Formula	Space group	Theory	Result	experiment
Mn₂Co₅SnB₂	P4/mbm, no. 127	r²SCAN	E_form -0.14 eV per atom	-
Mg2Mn3O8	R3m	r2SCAN+U	E_form -2.21 eV per atom	-
C₄H₁₀CuN₂O₄	C2/m, no. 12	r2SCAN+rVV10	closest N–H contact distance 1.02 Å; closest H–C contact distance 1.09 Å; closest C–O contact distance 1.24 Å; closest N–Cu contact distance 1.98 Å	-
Rb3UCl7	Cm	r2SCAN+U	average volume per atom 34.6 Å³ per atom	-
Y₂Ni₂In₃	C2/m, no. 12	r²SCAN	elastic constant C46 -6.6 GPa	-
Hf₂ZrRh₄Si₄	Immm, no. 71	r²SCAN	hafnium electric field gradient (Vzz) -6.13 ×10²¹ V/m²; EFG asymmetry parameter η at the Hf site 0.83; unsigned quadrupole coupling constant (QCC) of Hf 499 MHz; highest NQR transition frequency for Hf 99.1 MHz; zirconium electric field gradient (Vzz) -4.61 ×10²¹ V/m²; EFG asymmetry parameter η at the Zr site 0.64	-
Y₇Hf	Fm-3m, no. 225	r²SCAN	Y 4d orbital occupancy per atom 2.1; occupied Y 4d band centre relative to EF -1.01 eV; Hf 5d orbital occupancy per atom 2.8; occupied Hf 5d band centre relative to EF -0.92 eV	-
Ta₄SiC₂P	P-6m2, no. 187	r²SCAN	E_form -0.70 eV per atom	-
G-phase Hf₆Co₇Al₁₆	-	r²SCAN	modulus of rigidity (G) 98.8 GPa; Young's modulus (Y) 241 GPa; Poisson's ratio σ 0.22; ρ_calc 7.50 g/cc; bulk modulus under hydrostatic loading 144 GPa; AU 0.21	-
Mn₃(P₂O₇)₂	P1, no. 1	r2SCAN+U	average Bader charge of Mn 1.83 e; average Bader charge of P 3.89 e; average Bader charge of O -1.50 e	-
CaCrTeO₆	P-31c, no. 163	r²SCAN	Cr 3d orbital occupancy per atom 3.9; Cr 3d-band center vs. VBM (occupied states) -2.80 eV; Te 5s orbital occupancy per atom 0.7; Te 5s-band center vs. VBM (occupied states) -9.72 eV; Te 5p orbital occupancy per atom 1.2; Te 5p-band center vs. VBM (occupied states) -5.92 eV	-
10H-PbI2	P3m1	r2SCAN+rVV10	average volume per atom 42.4 Å³ per atom	PbI2 (R-3m): volume 41.84 Å³/atom (diffraction)
LiLa₃B₂O₈	P-3m1, no. 164	r²SCAN	lithium electric field gradient (Vzz) -0.069 ×10²¹ V/m²; EFG asymmetry parameter η at the Li site 0.00; unsigned quadrupole coupling constant (QCC) of Li 0.067 MHz; highest NQR transition frequency for Li 0.033 MHz; boron electric field gradient (Vzz) -0.39 ×10²¹ V/m²; EFG asymmetry parameter η at the B site 0.00	-
Sc₃RuCu₂	Cmmm, no. 65	r²SCAN	L* 71; a* value -2; b* value 0.00; chroma C* 2	-
LaAgIn₆	P4/mmm, no. 123	r²SCAN	interband contribution to ε2 at 0.5 eV 115; interband contribution to ε2 at 0.75 eV 46; interband contribution to ε2 at 1 eV 36; interband contribution to ε2 at 1.25 eV 29; interband contribution to ε2 at 1.5 eV 31; interband contribution to ε2 at 2 eV 28	-
Hf₂Pt₃Zn₂	C2/m, no. 12	r²SCAN	average volume per atom 17.1 Å³ per atom	-